## hcp rhodium(0001) slab, 13.2 Å thick layer
MEAM (force field) results
surface energy γ: 2.5 J m-2

## GeO8Si2Sn (space group C2)
GGA-PBEsol results
mean Ge–neighbor distance (4 nearest neighbors): 1.743 Å
mean Sn–neighbor distance (4 nearest neighbors): 1.945 Å

## CrMoN4W2(010) slab (space group Cm), 5.7 Å thick layer
GGA-PBE results
remark: doubtful: it includes the strain energy of another functional's geometry
surface energy γ: 2.1 J m-2

## anatase-type ZrO2 (space group I41/amd), (110) surface, 4.2 Å film
rigid-ion Morse (force field) results
surface energy γ: 2.7 J m-2
experimental value: ZrO2 (amorphous): mean surface energy 0.7 J/m² (surface enthalpy, derived from experimental data)

## Be5O4S (space group R3m), neutral oxygen vacancy defect (VO) (site 3 of 4), 40-atom supercell
r2SCAN+D3(BJ) results
theoretical largest gap near E_F: 1.262 eV
theoretical HOMO-LUMO energy gap ΔE_HL: 1.262 eV

## indium monotelluride (InTe) (space group P63/mmc), two-dimensional (2D) nanosheet, 1L
PBE+D3(BJ) results
E_form: -0.2 eV per atom

## D023 zirconium trialuminide(100) slab (space group I4/mmm), 4.0 Å thick layer
PET-MAD-S 1.6 (machine-learned potential) results
surface energy γ: 1.7 J m-2

## NiAl2 (space group P-3m1)
r²SCAN results
electronic DOS in a window of about ±0.4 eV centered on the Fermi energy: 0.412 states/eV per atom

## As2Co2Sr(101) slab (space group I4/mmm), 7.5 Å thick layer
RPBE results
work function: 3.9 eV

## Br3CaMgPSn (space group Pmmm)
MACE-MPA-0 (machine-learned potential) results
bulk modulus: 34 GPa

## tantalum (Ta) (space group Im-3m)
GGA-PBE results
theoretical band gap: 0.0 eV
experimental value: band gap 0 eV (a metal, no gap)

## quartz (silica) (space group P3221), (0001)-oriented surface, 5.5 Å thick layer
r2SCAN+D4 results
remark: doubtful: it includes the strain energy of another functional's geometry
surface energy γ: 2.7 J m-2
experimental value: SiO2 (quartz, P3121): mean surface energy 0.78 J/m² (powder)

## AlGaTe2, lead on the gallium site (PbGa) in a sheet, x_Pb = 20%
DFT-LDA results
work function: 4.5 eV

## zinc metavanadate (ZnV2O6) (space group C2), neutral vanadium-on-zinc antisite defect, 36-atom supercell
AM05 results
theoretical largest gap near E_F: 1.834 eV
theoretical HOMO-LUMO energy gap ΔE_HL: 0.019 eV
experimental value: ZnV2O6 (C2): optical gap 2.09 eV (from a Tauc plot for an indirect gap, at an unstated temperature, by diffuse reflectance, on a powder)

## CsI (space group Fm-3m), (110) surface, 11.1 Å film
GGA-PBEsol results
E_vac − E_CBM: 1.6 eV
experimental value: CsI (Pm-3m): electron affinity 0.1 eV

## CoNi3B2 (space group Fmm2), (110) surface, 5.4 Å film
GGA-PBEsol results
total magnetic moment per atom: 0.1 μB/atom

## manganese ditelluride (MnTe2) (space group Fd-3m), (001)-oriented surface, 10.9 Å thick layer
GGA-PBE results
surface energy γ: 0.3 J m-2

## Ga3InSSe3 (space group P3m1)
PBE+D3(BJ) results
lattice parameter a: 3.787 Å
length of lattice vector c: 15.91 Å

## C3GeSi4 (space group P63mc), neutral silicon-on-carbon antisite defect (SiC), 32-atom supercell
GGA-PBEsol results
theoretical HOMO-LUMO energy gap ΔE_HL: 0.000 eV

## gallium(II) sulfide (GaS), two-dimensional (2D) nanosheet
r²SCAN results
E_vac − E_CBM: 3.7 eV

## calcium bromide chloride (CaBrCl) (space group P2/m), (110)-oriented surface, 14.2 Å thick layer
DFT-LDA results
E_vac − E_VBM: 6.9 eV

## Si3Ge3N8 (space group Pm), neutral N vacancy (site 7 of 8), 28-atom cell, from the pure elements
PET-OMat-S (machine-learned potential) results
formation energy: 2.7 eV

## AsB3N2(100) slab (space group Imm2), 4.3 Å thick layer
GGA-PBE results
surface energy γ: 0.8 J m-2

## ZnCd3Te2Se2 (space group Cmm2)
r2SCAN+D3(BJ) results
E_form: -0.6 eV per atom

## HfSi2Zr (space group P21/m)
optB88-vdW results
theoretical band gap: 0.0 eV

## MoSe4Ta (space group Cm), neutral selenium vacancy defect (VSe) (site 2 of 4), 36-atom supercell, referenced to the pure elements
rVV10 results
formation energy: 2.7 eV

## AsBGaSb(11-20) slab (space group R3m), 7.6 Å thick layer
DFT-LDA results
theoretical band gap: 0.5 eV

## AgLi2NaSe2 (space group P-4m2)
revTPSS results
average volume per atom: 21 Å³ per atom

## spinel zinc indate (space group Fd-3m)
SevenNet-l3i5 (machine-learned potential) results
average volume per atom: 13 Å³ per atom

## Hf3SSe5 (space group P31m)
MACE-MPA-0+D3(BJ) (machine-learned potential) results
remark: without LO-TO splitting
highest Γ-point phonon frequency: 288 1/cm

## CdZnSeTe (space group Cm), neutral Zn-on-Cd antisite, under +2.25% of biaxial strain in the (11-20) plane (on the ordered crystal's own axes), 32-atom cell, from the pure elements
GGA-PBEsol results
remark: doubtful: it includes the strain energy of another functional's geometry
formation energy: 0.2 eV

## zinc-blende mercury telluride(110) slab, 14.0 Å thick layer
HSEsol results
E_vac − E_CBM: 4.5 eV
experimental value: HgTe (F-43m): electron affinity 5.5 eV